Calculated properties

1. Al2SiO5 in Pnnm, Cr substituting for Si, 1 in 4: hybrid DFT (HSE06) theoretical widest gap near the Fermi level 4.338 eV, theoretical gap between filled and empty levels 4.338 eV, net spin moment of the cell 2 μB, largest spin moment on one atom 1.670 μB [measured: undoped Al2SiO5 (andalusite, Pnnm): band gap = 9.2 eV (300 K, normal-incidence specular reflectance)]
2. Cd2Zn3O5 in #44, substitutional Cu on the Zn site (site 1 of 2), 1 in 9: DD-RSH-CAM theoretical widest gap near the Fermi level 2.381 eV, theoretical gap between filled and empty levels 2.381 eV, net spin moment of the cell 1 μB, largest spin moment on one atom 0.899 μB [measured: Cd0.4Zn0.6O (alloy, wurtzite, P63mc): optical gap = 2.95 eV (direct, electrodeposited polycrystalline film, optical transmission)]
3. Al7P3As4 in #1, neutral As antisite on the P site (site 3 of 3), 28-atom cell: DD-RSH-CAM theoretical widest gap near the Fermi level 2.142 eV, theoretical gap between filled and empty levels 2.142 eV
4. LaSF in #194, neutral S self-interstitial, 24-atom cell: WC theoretical widest gap near the Fermi level 1.630 eV, theoretical gap between filled and empty levels 1.630 eV [measured: undoped LaSF (P4/nmm): optical gap = 2.8 eV (at an unstated temperature)]